Simulation summary

GGA-PBE predicts that Ti3Ru5RhAl3 (P4mm) has an electronic density of states near the Fermi level (within about 0.4 eV) of 0.443 states/eV per atom.

rSCAN gives YBaCuFeO5 (P4mm) (+3% uniaxial strain along [001]) an electronic density of states near the Fermi level (within about 0.2 eV) of 0.100 states/eV per atom, a spin polarisation in the vicinity of the Fermi level of 26.95 % and a highest spin moment of any atom of 3.628 Bohr magnetons.

PET-OMAD-S (machine-learned potential) gives stannite-type Cu2CdSnSe4 (-1.6% equibiaxial strain in (001)) a strain energy of 2.141 meV/atom and an average in-plane stress (σxx + σyy)/2 (tensile > 0) of -0.908 GPa.

PET-OMat-S (machine-learned potential) gives 33R-SiC (No. 160) ([11-20] axis strained uniaxially by -3%) a V/N of 10.3 Å³ per atom. As measured, unstrained SiC (P3m1) has a volume of 10.34 Å³/atom (diffraction).